Calculated properties

According to HSE06@PBE, In$_4$SnSiO$_{10}$ (No. 38) has a computed E$_{gap}$ of 2.86 eV.
At the RPBE level, Mg$_3$F$_2$Br$_4$ (No. 139) (+1.2% biaxial strain in the (001) plane) shows a m$_e$* of 0.38 m0.
At the MACE-MPA-0 (machine-learned potential) level, L12 FeNi3 (Pm-3m) shows a Hill-averaged shear modulus G$_H$ of 103.2 GPa, a modulus of elasticity (Hill average) of 266.5 GPa, a C$_{11}$ of 307.8 GPa, a C$_{12}$ of 164.3 GPa and a C$_{44}$ of 131.7 GPa. Measurements on it find a C11 of 246 GPa (298 K), a C12 of 153.8 GPa (rectangular parallelepiped resonance) and a C44 of 124 GPa (298 K).
According to DFT (PBE), a sheet of HfZrSe$_2$Te$_2$ (-1.5% biaxial strain in its plane) has an electronic density of states near the Fermi level (within about 0.2 eV) of 0.253 states/eV per atom, a total energy per atom referenced to zero strain of 4.553 meV/atom and an average in-plane stress (tensile positive) of -1.059 N/m.
At the DFT (PBE) level, Nb$_3$Ir (No. 223) shows a volume per atom of 17.2 Å³/atom. Measurements on it find a volume of 16.92 Å³/atom (diffraction).
At the PET-OMat-S (machine-learned potential) level, ZrSiC2 (P63mc) shows a volume per atom of 13.6 Å³/atom.
According to DFT (LDA), Ag$_3$Cu$_2$NiSn$_2$ (No. 160) (at 12 GPa) has a volume per atom of 14.4 Å³/atom.
According to DFT (LDA), D022 VNi$_3$ (at 3 GPa) has a volume per atom of 10.3 Å³/atom. Measurements on VNi3 (I4/mmm) at ambient pressure find a volume of 11.14 Å³/atom (diffraction).